{"formula": "sphalerite (zinc sulphide)", "xc": "DFT (LDA)", "volume [Å³ per atom]": 18.4, "experiment": "volume 19.09 Å³/atom (diffraction)"}